Simulation summary

| Crystal | Space group | Case | Method | Remark | Result | experiment |
|---|---|---|---|---|---|---|
| Sc6InN7 | I4/mmm | - | DD-RSH-CAM | - | computed E_g 1.29 eV | - |
| MoTa4NbC6 | No. 156 | - | rMS-RPBEl | - | atomic volume 11.0 Å³ per atom | - |
| In5P2As2Sb | R3m | - | GGA-PBEsol | without LO-TO splitting | highest Γ-point phonon frequency 310 1/cm | - |
| BaSr2CoSi2O8 | P-3m1 | - | rigid-ion Morse (force field) | - | atomic volume 13.6 Å³ per atom | - |
| Sr2Ag2MgO2Se2 | No. 139 | - | MACE-MPA-0+D3(BJ) (machine-learned potential) | - | atomic volume 17.9 Å³ per atom | - |
| Y6AlGaSe4 | No. 12 | biaxial ε_∥ = +1.5%, (001) plane | GGA-PBEsol | - | electronic density of states near the Fermi level (within about 0.4 eV) 0.283 states/eV per atom; strain-induced change in total energy 3.523 meV per atom; average in-plane normal stress (+ tensile, − compressive) 1.527 GPa | - |
| Sc3NiCu2 | No. 65 | at a pressure of 6 GPa | r2SCAN meta-GGA | - | lattice constant a 4.463 Å; cell parameter along the b axis 13.34 Å; c-axis length 3.151 Å; theoretical density 5.676 g/cm3; average nearest-neighbor distance 2.705 Å; d_min(Ni–first shell) 2.682 Å | - |
| CrRh2Sn | No. 139 | - | GGA-PBEsol | - | computed E_g 0.00 eV | - |
| AlSb | No. 216 | - | HSE06 hybrid DFT | - | atomic volume 29.4 Å³ per atom | volume 28.86 Å³/atom (diffraction) |
| InCu2PSe4 | I-42m | - | GGA-PBEsol | - | atomic volume 23.3 Å³ per atom | - |
| LuH2I | R-3m | - | MACE-MPA-0+D3(BJ) (machine-learned potential) | - | isotropic shear modulus μ (Hill approximation) 28.38 GPa; Hill-averaged Young's modulus 69.21 GPa; c11 129.7 GPa; c12 29.13 GPa; c13 5.03 GPa; c33 63.06 GPa | - |
| MgZr2O5 | Cmcm | - | DFT-LDA | - | formation energy from the elements -3.51 eV atom⁻¹ | - |
| Ti3HfAl2C2 | No. 156 | - | GGA-PBEsol | - | formation energy from the elements -0.74 eV atom⁻¹ | - |
| GeSi5 | No. 156 | at a pressure of 1 GPa | GGA-PBEsol | without LO-TO splitting | highest Γ-point phonon frequency 503 1/cm | - |
| K4H3F | No. 139 | - | PET-MAD-S 1.6 (machine-learned potential) | - | formation energy from the elements -0.96 eV atom⁻¹ | - |
| ZrRhNiCu | No. 47 | +3% uniaxial strain parallel to [001] | HSE06 hybrid DFT | - | atomic volume 14.2 Å³ per atom | - |
| BeCd2Te3 | No. 156 | biaxial ε_∥ = +2.4%, (0001) plane | evGW0@r2SCAN | - | computed direct band gap 2.192 eV | - |
| wurtzite CdS | P63mc | +2.25% shear strain between [0001] and [1-100] | GGA-PBEsol | - | strain-induced change in total energy 0.593 meV per atom; shearing stress 0.338 GPa | - |
| CuBO2 | No. 122 | - | DFT-LDA | - | computed E_g 1.00 eV | - |
| Ca3AlO | No. 221 | - | AM05 | - | atomic volume 22.1 Å³ per atom | - |
| Au3NbSe4 | No. 215 | - | PET-MAD-S 1.6 (machine-learned potential) | - | v_L (polycrystal) 3.063 km/s; isotropic aggregate V_S 1.646 km/s; Debye temperature from elastic constants 182.2 K | - |
| Ba4Tl3InBi2As2 | No. 8 | - | MACE-MPA-0+D3(BJ) (machine-learned potential) | - | atomic volume 36.0 Å³ per atom | - |
| AuCu2Zn | No. 119 | - | HSE06 hybrid DFT | - | computed E_g 0.00 eV | - |
| ScC3O6H3 | R3m | - | DFT-LDA | doubtful | hole effective mass (harmonic mean over directions) 1.477 m₀ | - |